Simulation summary

InGaAl2N4 (I-4) (+3% biaxial strain in the (001) plane, other dimensions held) was studied in r2SCAN meta-GGA (remark: without LO-TO splitting), where its highest phonon wavenumber at q = 0 (without LO–TO splitting) equals 665 cm^-1. monoclinic ordered Hg<sub>0.5</sub>Zn<sub>0.5</sub>Se<sub>0.75</sub>Te<sub>0.25</sub> (No. 8) ((001) biaxial strain, ε<sub>∥</sub> = +2.4%, ε<sub>⊥</sub> = 0) was studied in Stillinger-Weber (force field) (remark: without LO-TO splitting), where its highest phonon wavenumber at q = 0 (without LO–TO splitting) equals 292 cm^-1. Within MACE-MPA-0 (machine-learned potential), hexagonal Ga<sub>5</sub>Sr (No. 191) (remark: without LO-TO splitting) is found to have a highest phonon wavenumber at q = 0 (without LO–TO splitting) of 149 cm^-1. monoclinic ordered In<sub>0.5</sub>Ga<sub>0.5</sub>P<sub>0.5</sub>Sb<sub>0.5</sub> (No. 11) was studied in DFT (PBEsol) (remark: without LO-TO splitting), where its highest phonon wavenumber at q = 0 (without LO–TO splitting) equals 313 cm^-1. Within DFT (PBEsol), In3GaPAs3 (R3m) (remark: without LO-TO splitting) is found to have a highest phonon wavenumber at q = 0 (without LO–TO splitting) of 311 cm^-1. rhombohedral Zn<sub>5</sub>Mg<sub>2</sub>S<sub>7</sub> (No. 160) was studied in HSE06 hybrid DFT (remark: without LO-TO splitting), where its highest phonon wavenumber at q = 0 (without LO–TO splitting) equals 418 cm^-1. Within MACE-MPA-0 (machine-learned potential), ZrRhCo4 (F-43m) (remark: without LO-TO splitting) is found to have a highest phonon wavenumber at q = 0 (without LO–TO splitting) of 252 cm^-1. half-Heusler PtTiGe (+2% [001] uniaxial strain) was studied in PET-OMat-S (machine-learned potential) (remark: without LO-TO splitting), where its highest phonon wavenumber at q = 0 (without LO–TO splitting) equals 234 cm^-1. Within r2SCAN meta-GGA, trigonal ordered Mg<sub>0.5</sub>Zn<sub>0.5</sub>S<sub>0.75</sub>Te<sub>0.25</sub> (No. 156) (under 6 GPa pressure) (remark: without LO-TO splitting) is found to have a highest phonon wavenumber at q = 0 (without LO–TO splitting) of 447 cm^-1. Al2Ga2S5Se (C2) was studied in HSE06 hybrid DFT (remark: without LO-TO splitting), where its highest phonon wavenumber at q = 0 (without LO–TO splitting) equals 399 cm^-1. monoclinic AuCuTlRbI<sub>4</sub> (No. 5) (+0.5% [100] uniaxial strain) was studied in PET-OMat-S (machine-learned potential) (remark: without LO-TO splitting), where its highest phonon wavenumber at q = 0 (without LO–TO splitting) equals 243 cm^-1. orthorhombic Sc<sub>3</sub>P<sub>2</sub>Se (No. 71) was studied in MACE-MPA-0 (machine-learned potential) (remark: without LO-TO splitting), where its highest phonon wavenumber at q = 0 (without LO–TO splitting) equals 312 cm^-1. Within MACE-MPA-0+D3(BJ) (machine-learned potential), monoclinic Cd<sub>2</sub>CaRb<sub>2</sub>O<sub>4</sub> (No. 12) (remark: without LO-TO splitting) is found to have a highest phonon wavenumber at q = 0 (without LO–TO splitting) of 466 cm^-1. Within DFT (PBEsol), Ni4GeSi (P4/mmm) (remark: without LO-TO splitting) is found to have a highest phonon wavenumber at q = 0 (without LO–TO splitting) of 426 cm^-1. Within HSE06 hybrid DFT, monoclinic ordered Rb<sub>0.5</sub>Li<sub>0.5</sub>O<sub>3</sub> (No. 12) (remark: without LO-TO splitting) is found to have a highest phonon wavenumber at q = 0 (without LO–TO splitting) of 1404 cm^-1. Within DFT (PBEsol), orthorhombic SnLi<sub>2</sub>K<sub>2</sub>Te<sub>4</sub> (No. 42) ((001) biaxial strain, ε<sub>∥</sub> = +3.6%, ε<sub>⊥</sub> = 0) (remark: without LO-TO splitting) is found to have a highest phonon wavenumber at q = 0 (without LO–TO splitting) of 340 cm^-1. CsCl-type AlIr was studied in DFT-LDA (remark: without LO-TO splitting), where its highest phonon wavenumber at q = 0 (without LO–TO splitting) equals 296 cm^-1. Within DFT (PBEsol), SrLaAu2P2 (P-3m1) (on the lattice of SrLaPt2P2) (remark: without LO-TO splitting) is found to have a highest phonon wavenumber at q = 0 (without LO–TO splitting) of 313 cm^-1. monoclinic TiNi (+3.6% [100]/[010] shear strain) was studied in DFT (PBEsol) (remark: doubtful: it relaxed to a cell whose proportions differ from the given one's by over 8%; without LO-TO splitting), where its highest phonon wavenumber at q = 0 (without LO–TO splitting) equals 257 cm^-1. tetragonal ordered MgSe<sub>0.5</sub>Te<sub>0.5</sub> (No. 122) (under 1.5 GPa pressure) was studied in DFT (PBEsol) (remark: without LO-TO splitting), where its highest phonon wavenumber at q = 0 (without LO–TO splitting) equals 312 cm^-1. Within PET-OMat-S (machine-learned potential), cubic ZnV<sub>6</sub>Sb (No. 200) (remark: without LO-TO splitting) is found to have a highest phonon wavenumber at q = 0 (without LO–TO splitting) of 252 cm^-1. Within HSE06 hybrid DFT, cubic FeNb<sub>3</sub> (No. 225) (using the Nb<sub>3</sub>Ru cell parameters) (remark: without LO-TO splitting) is found to have a highest phonon wavenumber at q = 0 (without LO–TO splitting) of 228 cm^-1. Within r2SCAN+D3(BJ), trigonal SnMo<sub>3</sub>S<sub>7</sub>Te (No. 156) (-0.5% [1-100] uniaxial strain) (remark: without LO-TO splitting) is found to have a highest phonon wavenumber at q = 0 (without LO–TO splitting) of 449 cm^-1. Within r2SCAN meta-GGA, wurtzite boron nitride (-1.5% [11-20] uniaxial strain) (remark: without LO-TO splitting) is found to have a highest phonon wavenumber at q = 0 (without LO–TO splitting) of 1151 cm^-1. As measured, unstrained BN (hexagonal, P63/mmc) has a highest zone-centre phonon of 1370 cm⁻¹ (Lorentz oscillator parameters from literature infrared data). Within PET-OMat-S+D3(BJ) (machine-learned potential), RuO4 (I-42m) (at 6 GPa) (remark: without LO-TO splitting) is found to have a highest phonon wavenumber at q = 0 (without LO–TO splitting) of 962 cm^-1. monoclinic SnSi<sub>6</sub>C (No. 6) (-0.75% (100) biaxial strain) was studied in GFN1-xTB (tight binding) (remark: without LO-TO splitting), where its highest phonon wavenumber at q = 0 (without LO–TO splitting) equals 616 cm^-1. tetragonal ZnPt<sub>2</sub>ScLa (No. 119) ((001) biaxial strain, ε<sub>∥</sub> = +3%, ε<sub>⊥</sub> = 0) was studied in HSEsol (remark: without LO-TO splitting), where its highest phonon wavenumber at q = 0 (without LO–TO splitting) equals 227 cm^-1. trigonal B<sub>3</sub>P<sub>2</sub>Sb (No. 156) (+0.5% (0001) biaxial strain) was studied in DFT (PBEsol) (remark: without LO-TO splitting), where its highest phonon wavenumber at q = 0 (without LO–TO splitting) equals 790 cm^-1. Within MACE-MPA-0 (machine-learned potential), monoclinic Cu<sub>2</sub>Pd (No. 12) (+1.2% [100] uniaxial strain) (remark: without LO-TO splitting) is found to have a highest phonon wavenumber at q = 0 (without LO–TO splitting) of 220 cm^-1. Within HSE06 hybrid DFT, Sr3CaSe8 (P2) (remark: without LO-TO splitting) is found to have a highest phonon wavenumber at q = 0 (without LO–TO splitting) of 263 cm^-1. orthorhombic ordered Hg<sub>0.6</sub>Zn<sub>0.4</sub>Se<sub>0.4</sub>Te<sub>0.6</sub> (No. 44) was studied in r2SCAN meta-GGA (remark: without LO-TO splitting), where its highest phonon wavenumber at q = 0 (without LO–TO splitting) equals 190 cm^-1. Within DFT-LDA, hexagonal Ir<sub>3</sub>SrB<sub>2</sub> (No. 191) (remark: without LO-TO splitting) is found to have a highest phonon wavenumber at q = 0 (without LO–TO splitting) of 659 cm^-1.